When Al9WNbAg in #42 is calculated with r²SCAN, the average volume per atom is 15.7 Å^3/atom. We ran HSE12 on Pb4Si3C in #156 and found that its average volume per atom is 26.5 Å^3/atom. When PtHf in #129 is calculated with AM05, the average volume per atom is 18.2 Å^3/atom. In experiments on PtHf (Pm-3m), the volume is 16.85 Å³/atom (diffraction). We ran OFR2 on PtZn2O4 in #65 and found that its average volume per atom is 11.4 Å^3/atom. We ran MACE-MPA-0 (machine-learned potential) on Mg5S4Te in #119 (+1% biaxial strain in the (001) plane) and found that its average volume per atom is 25.5 Å^3/atom. When BeCaSrP2 in #36 is calculated with r²SCAN, the average volume per atom is 21.9 Å^3/atom. When Hg6MgSe5Te2 in #160 is calculated with MACE-MPA-0 (machine-learned potential), the average volume per atom is 32.5 Å^3/atom. We ran DFT-LDA on NbW2TiC4 in #25 and found that its average volume per atom is 10.2 Å^3/atom. When SnNi4Ag in #216 is calculated with GGA-PBEsol, the average volume per atom is 13.0 Å^3/atom. We ran vdW-DF3-opt1 on In2BiSbS2 in Cm (-2% uniaxial strain along [010]) and found that its average volume per atom is 28.6 Å^3/atom. We ran HSE on AlPO4 in #4 (+1.2% biaxial strain in the (001) plane) and found that its average volume per atom is 16.3 Å^3/atom. Experimentally, unstrained AlPO4 (P3121) has a volume of 12.86 Å³/atom (diffraction). When MgCdPbSiPAs3 in P1 is calculated with GGA-PBEsol, the average volume per atom is 25.5 Å^3/atom. When BiSbIn2O6 in #31 (-1% uniaxial strain along [001]) is calculated with optB88-vdW, the average volume per atom is 14.2 Å^3/atom. We ran r²SCAN+rVV10+SOC on In2RhZn in #123 and found that its average volume per atom is 17.2 Å^3/atom. When orthorhombic Zr3N4 is calculated with PET-MAD-S 1.6+D3(BJ) (machine-learned potential), the average volume per atom is 12.3 Å^3/atom. Measurements on Zr3N4 (I-43d) find a volume of 10.94 Å³/atom (diffraction). We ran PET-MAD-S 1.6 (machine-learned potential) on Al2ZnW in #119 and found that its average volume per atom is 14.6 Å^3/atom. When Hg2AsI2 in #2 (at 8 GPa) is calculated with DFT-LDA, the average volume per atom is 24.7 Å^3/atom. We ran vdW-DF-C09 on SiSe2 in P-3m1 and found that its average volume per atom is 21.3 Å^3/atom. As measured, SiSe2 (Ibam) has a volume of 28.28 Å³/atom (diffraction). We ran MS1 on Sc3C2 in P-3m1 (at 15 GPa) and found that its average volume per atom is 13.6 Å^3/atom. We ran AM05 on GaScLi2Te4 in #82 and found that its average volume per atom is 32.3 Å^3/atom. When MgCdSnS3 in P3m1 (+1% biaxial strain in the (11-20) plane) is calculated with r²SCAN, the average volume per atom is 21.2 Å^3/atom. We ran SOGGA on Ag3GeS4 in I-42m and found that its average volume per atom is 21.3 Å^3/atom. When Ca6PtAg in Amm2 is calculated with HSE, the average volume per atom is 33.4 Å^3/atom. When NaCsH2I4 in #97 is calculated with r²SCAN, the average volume per atom is 37.6 Å^3/atom. We ran r²SCAN on Au2ScZr in #99 and found that its average volume per atom is 19.9 Å^3/atom. When Re2NbTa3 in #123 is calculated with SevenNet-0 (machine-learned potential), the average volume per atom is 17.1 Å^3/atom. When Ti3VC2Ga2 in P3m1 is calculated with MS1, the average volume per atom is 13.1 Å^3/atom. When ZnMg3O4 in #129 is calculated with vdW-DF-cx, the average volume per atom is 9.7 Å^3/atom. We ran r²SCAN on PdSe2 in Pa-3 and found that its average volume per atom is 20.3 Å^3/atom. When PdSe2 (Pbca) is measured, the volume is 21.20 Å³/atom (diffraction). When MnGa2S4 in I-4 (-1.5% biaxial strain in the (001) plane) is calculated with HSE, the average volume per atom is 22.0 Å^3/atom. As measured, unstrained MnGa2S4 (C2/c) has a volume of 20.77 Å³/atom (diffraction). When Al5AsSb4 in R3m (at 1 GPa) is calculated with GGA-PBEsol, the average volume per atom is 27.5 Å^3/atom. We ran SOGGA on MgNbGa2 in P4/mmm and found that its average volume per atom is 16.1 Å^3/atom.